Calculated properties

NbK2Cl2Br4 in C2/m (at 1.5 GPa) was studied in PBEsol, where its average volume per atom equals 26.9 Å³/atom.
Within r²SCAN+rVV10, NiNb2 in Cmmm (Amm2 site ordering) is found to have an average volume per atom of 15.3 Å³/atom.
ZnCd2SnSe4 in P1 was studied in PBEsol, where its average volume per atom equals 26.4 Å³/atom.
Within PBEsol, C54 titanium digermanide in Fddd (ε_[100] = +3%, uniaxial) is found to have an average volume per atom of 15.8 Å³/atom. As measured, unstrained TiGe2 (Fddd) has a volume of 15.97 Å³/atom (diffraction).
Bi2CdSrRb2 in P-4m2 was studied in PBEsol, where its average volume per atom equals 39.6 Å³/atom.
Within PET-OMAD-S (machine-learned potential), HfBi12O20 in I23 (+1.2% (001) biaxial strain) is found to have an average volume per atom of 16.2 Å³/atom.
Cd5Pd4 in C2/m was studied in PBEsol, where its average volume per atom equals 16.8 Å³/atom.
La2AgAs2O in C2/m (+1.6% uniaxial strain along [001]) was studied in MACE-MPA-0+D3(BJ) (machine-learned potential), where its average volume per atom equals 21.8 Å³/atom.
GaInAg2SeTe3 in P1 (ordered, space group P1, 67% unlike pairs) was studied in PBEsol, where its average volume per atom equals 29.9 Å³/atom.
Within PBEsol, Cu2B2S3Se in Pc (ε_[100] = +1.5%, uniaxial) is found to have an average volume per atom of 14.6 Å³/atom.
Within PBEsol, CrMo4Si3 in I4/mcm (+1% (100) biaxial strain) is found to have an average volume per atom of 13.7 Å³/atom.
AlFeCu2O4 in P312 was studied in PBEsol (remark: doubtful: the cell isn't fully relaxed), where its average volume per atom equals 10.2 Å³/atom.
Within r²SCAN, MoAlN2 in P-3m1 is found to have an average volume per atom of 9.2 Å³/atom.
FeLaCN in P4/nmm (at 15 GPa) was studied in r²SCAN, where its average volume per atom equals 11.4 Å³/atom.
B4P3Sb in Amm2 was studied in LDA, where its average volume per atom equals 12.7 Å³/atom.
Within HSE12s, Zn4Pd3AgBa2 in C222 is found to have an average volume per atom of 22.4 Å³/atom.